Lattice constant a: theory against experiment

KNb4O5F (P4/mmm). Experiment gives 4.155 Å (diffraction). Calculations give 4.161 Å with DFT (r2SCAN).

Rb2PtC2 (P-3m1). In the lab it is 5.369 Å (diffraction). Calculations give 5.476 Å with DFT (PBE), 5.435 Å with hybrid DFT (HSE06) and 5.404 Å with DFT (r2SCAN).

LiNbO3 (R-3c). In the lab it is 5.138 Å (diffraction). Calculations give 5.19 Å with DFT (PBEsol).

half-Heusler CoNbSb (F-43m). Experiment gives 5.897 Å (half-Heusler, JCPDS reference card, X-ray diffraction) and 5.896 Å (half-Heusler, polycrystal, hot pressed at 1100 C, trace Nb3Sb, X-ray diffraction). Calculations give 5.899 Å with DFT (PBEsol), 5.973 Å with DFT (PBE) and 5.94 Å with DFT (r2SCAN).

BaCu2As2 (I4/mmm). Measurements give 4.446 Å and 4.445 Å (ThCr2Si2 type, single crystal, 300 K, single-crystal X-ray diffraction). Calculations give 4.271 Å with DFT (PBE), 4.183 Å with DFT (PBEsol) and 4.208 Å with DFT (r2SCAN).

Sm3Co11B4 (P6/mmm). Experiment gives 5.092 Å (Ce3Co11B4 type, 298 K), 5.09 Å (Ce3Co11B4 type, 298 K) and 5.089 Å (Ce3Co11B4 type, 298 K). Calculations give 5.09 Å with DFT (PBE).

MgMn6Ge6 (P6/mmm). Measurements give 5.203 Å (X-ray powder diffraction). Calculations give 5.148 Å with DFT (r2SCAN) and 5.161 Å with DFT (PBE).

MgZn2-type ZrOs2. In the lab it is 5.219 Å (C14), 5.2 Å (C14), 5.18 Å (C14) and 5.189 Å (MgZn2 type (C14)). Calculations give 5.224 Å with DFT (PBE), 5.177 Å with DFT (PBEsol) and 5.199 Å with DFT (r2SCAN).